When a N dopant on an O site (6-fold site) in orthorhombic La$_{2}$CoO$_{4}$ (1/16 substitution) is calculated with HSE03 (remark: doubtful), the total spin moment m$_{s}$ of the cell is 9 μB.
We ran MS-B86bl on Sc$_{4}$Se$_{3}$S (space group Cmmm) and found that its DOS within ~0.4 eV of E$_{F}$ is 0.489 states/eV per atom.
We ran r²SCAN+SOC on a neutral Si monovacancy in AuCu$_{2}$SiS$_{4}$ (space group I$\bar{4}$2m) (supercell size: 32 atoms, reference: pure elements) (remark: doubtful: it includes the strain energy of another functional's geometry) and found that its formation energy is 3.94 eV.
We ran optB88-vdW on Zn7SSe6 (space group Imm2) and found that its calculated widest DOS gap near the Fermi level E$_{F}$ is 1.410 eV and its calculated E$_{LUMO}$ − E$_{HOMO}$ is 1.410 eV.
When In substituting for Mn (next to 3 Br and 3 Cl) in Mn2Cl2BrI (space group Cm) (1 in 8) is calculated with r²SCAN+rVV10 (remark: doubtful: the moment doesn't fit the electron count, so bands are partly filled on this k-mesh), the total spin moment m$_{s}$ of the cell is 4.222 μB and the maximum atom-resolved spin moment is 4.563 μB.
When a P dopant on an O site (site 1 of 2) in MgAl$_{2}$TiO$_{6}$ (space group R3) (1/24 substitution) is calculated with HSE, the calculated widest DOS gap near the Fermi level E$_{F}$ is 2.134 eV, the calculated E$_{LUMO}$ − E$_{HOMO}$ is 2.134 eV, the total spin moment m$_{s}$ of the cell is 1 μB and the maximum atom-resolved spin moment is 0.426 μB.
When the (110) face of VPt$_{4}$Pd$_{2}$ (space group C2/m) (10.5-Å-thick slab) is calculated with rev-vdW-DF2 (remark: doubtful: it includes the strain energy of another functional's geometry), the E$_{surf}$ is 2.27 J/m².
When a neutral Ba monovacancy (site 2 of 2) in KBa$_{2}$TlI$_{6}$ (space group R3) (supercell size: 30 atoms, reference: pure elements) is calculated with GGA-PBEsol, the formation energy is 6.10 eV.
When a thin (110)-oriented layer of Zr$_{2}$TaFe (thickness ≈ 9 Å, Co substituted for the outermost Fe) is calculated with GGA-PBEsol, the calculated band gap E$_{g}$ is 0.00 eV.
When the (100) face of Pd$_{2}$PtSn$_{2}$ (space group Cmc2$_{1}$) (4.3-Å-thick slab) is calculated with r²SCAN, the average nearest-neighbor distance ⟨d$_{NN}$⟩ is 2.719 Å, the distance between the top and bottom atomic planes of the slab is 3.731 Å and the minimum nearest-neighbour distance is 2.697 Å.
When a neutral Ba interstitial in BaPbSn$_{2}$O$_{6}$ (space group Pmm2) (supercell size: 40 atoms, reference: pure elements) is calculated with HSE (remark: doubtful: it includes the strain energy of another functional's geometry), the formation energy is 5.80 eV.
When a neutral Mo monovacancy in Mo$_{6}$PtGa (space group Pm$\bar{3}$) (supercell size: 32 atoms, reference: pure elements) is calculated with GGA-PBEsol, the formation energy is 2.99 eV.
We ran optB88-vdW on a neutral Sn monovacancy in Ni$_{3}$InSnSe$_{2}$ (space group R$\bar{3}$m) (supercell size: 28 atoms, reference: pure elements) (remark: doubtful: it includes the strain energy of another functional's geometry) and found that its formation energy is 1.38 eV.
We ran LAK on Sr2Nb2O7 (space group Cmc21) (remark: doubtful: it includes the strain energy of another functional's geometry) and found that its formation energy is -3.17 eV per atom.
When the (10$\bar{1}$0) face of Ca$_{2}$VIr$_{3}$ (space group P6$_{3}$/mmc) (4.7-Å-thick slab) is calculated with GGA-PBEsol, the DOS within ~0.2 eV of E$_{F}$ is 0.978 states/eV per atom.
When Pt$_{4}$Ni$_{3}$Sn (space group I4/mmm) is calculated with GGA-PBEsol (remark: without LO-TO splitting), the top zone-centre optical mode is 244 cm⁻¹.
When Mg5Sn2 (space group C2/c) is calculated with r²SCAN, the a-axis length is 9.644 Å, the lattice constant b is 14.06 Å and the c is 6.269 Å.
We ran GGA-PBEsol on ZrCr5MoP4 (space group Amm2) (remark: doubtful: the cell and its end members may not have kept one structure) and found that its excess enthalpy over a mechanical mixture of P$\bar{6}$m2 ZrCr$_{6}$P$_{4}$ and P$\bar{6}$m2 ZrMo$_{6}$P$_{4}$ is -3.330 meV per atom.
In experiments on Cd0.6Mg0.4Te (alloy, F-43m), the band gap is 2.35 eV (film, 5 K). When Mg$_{2}$Cd$_{3}$Te$_{5}$ (space group R3m) is calculated with PBEsol+D3, the calculated band gap E$_{g}$ is 1.17 eV.
When the (110) face of PbCO$_{2}$Cl (space group C2/m) (8.3-Å-thick slab) is calculated with BLYP, the ionization potential (IP) is 6.49 eV.
When VCr$_{2}$Pd (space group Ama2) is calculated with SevenNet-l3i5 (machine-learned potential), the average volume per atom is 13.1 Å^3/atom.
We ran r²SCAN on Pu4Sb3P (space group Pm-3m) and found that its formation energy is -1.11 eV per atom.
When BaSrCa$_{2}$Sb$_{2}$O (space group I4mm) is calculated with HSE, the calculated band gap E$_{g}$ is 1.27 eV.
We ran GGA-PBEsol on the (110) face of Ba$_{3}$O (space group Cmme) (9.0-Å-thick slab) and found that its E$_{surf}$ is 0.37 J/m².